- triclinic Cd31MnSe32 [P-1]: r2SCAN meta-GGA volume 23.0 Å³/atom
- Cu2InSe2S [C2/m]: HSE06 hybrid DFT volume 22.3 Å³/atom
- orthorhombic YPdSn [Pnma]: r²SCAN+rVV10 volume 21.8 Å³/atom
- orthorhombic Ca2CdBi2 [Cmc21]: r²SCAN+rVV10 volume 30.7 Å³/atom
- VW7(P2O7)8 [P-1]: r²SCAN+U volume 12.9 Å³/atom
- trigonal Cs6Mn3Cl14 [P3]: r²SCAN+U+rVV10 volume 35.0 Å³/atom
- Nb3Tc2 [P4/mmm]: r2SCAN meta-GGA volume 16.4 Å³/atom
- n = 3 Ruddlesden–Popper Sr4Ti3O10: HSE06 hybrid DFT volume 12.5 Å³/atom
- rhombohedral SrNi3 [R-3m]: DFT (PBEsol) volume 14.9 Å³/atom
- monoclinic WP4 [C2/c]: r2SCAN meta-GGA volume 16.3 Å³/atom
- Sn2GeO6 [P42/mnm]: r²SCAN+rVV10 volume 11.0 Å³/atom
- hexagonal BaAu2 [P6/mmm]: r2SCAN meta-GGA volume 28.4 Å³/atom [lab value: volume = 27.44 Å³/atom (diffraction)]
- tetragonal Sr5Al3F19 [I4/m]: r2SCAN meta-GGA volume 13.1 Å³/atom
- hexagonal La3CuSiS7 [P63]: r²SCAN+rVV10 volume 22.3 Å³/atom
- cubic Y31RhAg32 [Im-3m]: DFT-LDA volume 21.9 Å³/atom
- tetragonal V2Sb [P4/nmm]: r2SCAN meta-GGA volume 18.5 Å³/atom